Computed values

A15 PdV₃, Cd-for-vanadium substitution, 1 in 24 by DFT-HSE06 => substitution energy 0.90 eV
wolframite-type gallium orthotantalate, Zn-for-Ta substitution, 1 in 4 by r²SCAN+rVV10 => computed maximum gap around the Fermi energy 3.322 eV, computed E_gap (HOMO-LUMO) 0.000 eV; vs measured: undoped GaTaO4 (P2/c): band gap 4.61 eV (powder, diffuse reflectance)
cesium potassium chromium bromide Cs₂KCrBr₆ (space group Fm3̄m) by DFT-HSE06 => computed band gap 2.98 eV
intermetallic ScTaAu₈ (space group P4/m) by MACE-MPA-0 (machine-learned potential) => incompressibility 149 GPa
Ti5Te4 (space group I4/m), Cl substituting for Te, 1 in 12 by r²SCAN+rVV10 (remark: doubtful: it includes the strain energy of another functional's geometry) => substitution energy 0.08 eV
francium potassium hydride FrK₂H₃ (space group P3̄m1) by DFT-PBEsol => lowest optical-branch frequency at the BZ center (negative for an imaginary mode) 44.22 cm^-1, average ε_∞ 3.250, orientationally averaged refractive index in the long-wavelength limit 1.803, birefringence Δn (n_e − n_o) 0.000
intermetallic CaAu₂AgZn₂ (space group P3̄m1), Ga-for-Zn substitution, 1 in 12 by SevenNet-0 (machine-learned potential) => substitution energy -0.12 eV
In₇P₂As₂Sb₃ (space group R3m), Ga-for-In substitution (site 6 of 7), 14.3% Ga by HISS => computed maximum gap around the Fermi energy 0.314 eV, computed E_gap (HOMO-LUMO) 0.314 eV
Sc4ZrPd5 (space group P4/mmm) by rev-vdW-DF2 => DOS near E_F (about ±0.2 eV) 0.789 states/eV per atom
intermetallic Ca₂AgIn (space group Fm3̄m), Au-for-Ag substitution, 1 in 8 by DFT-PBEsol => DOS near E_F (about ±0.4 eV) 0.628 states/eV per atom
titanium selenide Ti₃Se₄ (space group P6₃/m), N-for-Se substitution (6-fold site), 1 in 16 by DFT-r2SCAN (remark: doubtful: the average over energy may be far from the value at the Fermi level itself, and can even change the other way) => DOS near E_F (about ±0.4 eV) 0.579 states/eV per atom
intermetallic V₄WIr₅ (space group P4/mmm), (110) surface plane, 3.9 Å film by DFT-r2SCAN => workfunction 4.70 eV
Nb4SiBi2, (100) film, about 10 Å thick (on the ordered crystal's own axes), with V for the outermost Nb by DFT-HSE06 => DOS near E_F (about ±0.2 eV) 0.349 states/eV per atom, spin polarization near the Fermi level -36.22 %, largest single-site spin moment (m_max) 1.722 Bohr magnetons
intermetallic NbCoPtAl (space group F222) by DFT (LDA) => spin polarization near the Fermi level 18.00 %, largest single-site spin moment (m_max) 0.847 Bohr magnetons
MoTa₃Si₂C₆ (space group P3m1) by r²SCAN+rVV10 => DOS near E_F (about ±0.4 eV) 0.364 states/eV per atom
intermetallic RuIr₇ (space group Fm3̄m), neutral Ir vacancy (next to 12 Ir), 32-atom cell, Ir-rich by DFT-HSE06 (remark: doubtful: it includes the strain energy of another functional's geometry) => ΔE_f 2.24 eV